DFT results

| formula | symmetry | case | method | result | experimental value |
|---|---|---|---|---|---|
| rhombohedral B$_2$TeSe | #160 | - | r2SCAN | V/N 19.4 A^3/atom | - |
| orthorhombic KBa$_2$NbO$_4$(O$_2$) | #62 | - | r2SCAN | theoretical energy gap 2.82 eV | - |
| orthorhombic Mg$_2$SeS(101) surface | #62 | - | r2SCAN | γ$_{surf}$ 0.52 J m-2 | - |
| tetragonal Ba$_3$Bi$_2$O$_6$ | #139 | - | r2SCAN | magnetic moment per atom 0.00 Bohr magnetons per atom | - |
| hexagonal Hf$_5$Tl$_2$B$_8$ | #187 | - | PBEsol | calculated density 12.39 g/cm³; formation energy with respect to competing phases 30 meV atom⁻¹; density of states at the Fermi level 0.31 per eV per atom | - |
| hexagonal Hf$_{11}$Nb$_5$N$_{16}$ | #187 | - | r2SCAN | theoretical energy gap 0.00 eV | - |
| cubic Ba$_2$HfZrO$_6$ | #225 | - | r2SCAN | elastic shear modulus 105 GPa; tensile modulus 260 GPa | - |
| La2Pd4Zn3 | Cmce | - | r2SCAN | calculated density 8.78 g/cm³; formation energy with respect to competing phases 6 meV atom⁻¹; cohesion energy 3.92 eV/atom; density of states at the Fermi level 0.38 per eV per atom | - |
| LaGe2 | P6/mmm | (21-30) surface | r²SCAN+rVV10 | γ$_{surf}$ 0.75 J m-2 | - |
| orthorhombic BaHf$_3$Sb$_4$ | #69 | - | r²SCAN+rVV10 | V/N 27.0 A^3/atom | - |
| cubic IrSb$_3$ | #204 | - | r²SCAN+rVV10 | formation enthalpy -0.39 eV/atom | formation enthalpy -182 kJ/mol (powder, high-temperature direct synthesis calorimetry) |
| triclinic Ti$_3$B$_8$O$_6$N$_8$ | #2 | - | HSE06 | theoretical energy gap 3.64 eV | - |